First-principles data

orthorhombic CoFe14Si(001) surface (Cmmm)
functional: r2SCAN
surface energy σ: 2.38 J/m²

cubic SiF4 (silicon tetrafluoride) (I-43m)
functional: HSE06
theoretical smallest valence-to-conduction band separation at the same k-point: 10.96 eV

Li2MnB5O10 (P21/c)
functional: r²SCAN+U
ΔEf: -2.53 eV atom⁻¹

rock-salt ZnO (Fm-3m)
functional: derived from AFQMC on cohesion (with the RPA's size correction)
electron correlation contribution to the cohesive energy: 1.64 eV atom⁻¹

rhombohedral AlGaO3 (R32)
functional: r2SCAN
D_calc: 5.30 g/cm^3
energy relative to competing phases: 20 meV per atom
atomization energy per atom: 5.67 eV atom⁻¹

tetragonal RhNi2 (I4/mmm)
functional: r2SCAN
D_calc: 10.30 g/cm^3
energy relative to competing phases: 26 meV per atom
atomization energy per atom: 4.89 eV atom⁻¹
electronic DOS g(EF): 0.86 per eV per atom

D019 Fe3Ge
functional: r2SCAN
cell volume per atom: 12.3 Å³/atom
experiment: volume = 12.21 Å³/atom (diffraction)

CsCu3O2 (P-3m1)
functional: r2SCAN
O2 release energy: 3.32 eV per molecule
first-stage gravimetric O2 release capacity: 3.0 %

orthorhombic Sr(OH)F (strontium hydroxyfluoride) (Pmn21)
functional: r2SCAN
cell volume per atom: 14.6 Å³/atom

Ti2AlC MAX phase (P63/mmc)
functional: r2SCAN
shear modulus G: 123 GPa
Young's modulus: 289 GPa
experiment: shear modulus = 118 GPa, Young's modulus = 278 GPa (polycrystal, resonant ultrasound spectroscopy)

LiMgVO4 (Cmcm)
functional: r2SCAN
shear modulus G: 61 GPa
Young's modulus: 152 GPa

orthorhombic CuPS (Pbcn)
functional: r2SCAN
shear modulus G: 45 GPa
Young's modulus: 116 GPa